Q: What does DFT (LDA) give for a two-dimensional structure of HfS4V (fixed HfVSe4 cell)?
A: The magnetic moment is 0.17 μB/atom.

Q: What does DFT-PBEsol give for orthorhombic C2MnTa (Amm2)?
A: The magnetic moment is 0.20 μB/atom.

Q: What does DFT-PBEsol give for 3C-BaO3Ru?
A: The magnetic moment is 0.29 μB/atom.
Experimentally, it has a saturation moment per atom of 0.16 μB (3C cubic perovskite).

Task: estimate the DFT-PBE result for monoclinic Al3CoIr2 (C2/m) (uniaxial [010] strain of -1.2%).
Answer: magnetic moment 0.04 μB/atom

Q: What does DFT-PBEsol give for hexagonal FeLi6Pb2 (P-62m)?
A: The magnetic moment is 0.27 μB/atom.

Task: estimate the DFT (r2SCAN) result for LiBi5V4O18 (Cm).
Answer: magnetic moment 0.00 μB/atom

Q: What does DFT-PBEsol give for orthorhombic Co2Ni3Pd2Pt (Pmm2)?
A: The magnetic moment is 0.88 μB/atom.

Q: What does DFT-PBEsol give for tetragonal CaO6Ru2Sr (I-42m)?
A: The magnetic moment is 0.36 μB/atom.

Task: estimate the LAK result for monoclinic MnSeTe (P2_1/c).
Answer: magnetic moment 0.31 μB/atom

Task: estimate the PBE+U result for orthorhombic AgAsCo2O4 (Pmn2_1).
Answer: magnetic moment 0.00 μB/atom

Task: estimate the DFT (LDA) result for trigonal Co2Fe3Mn (P-3m1).
Answer: magnetic moment 1.81 μB/atom

Task: estimate the DFT-PBE result for orthorhombic MnW (Cmmm).
Answer: magnetic moment 0.68 μB/atom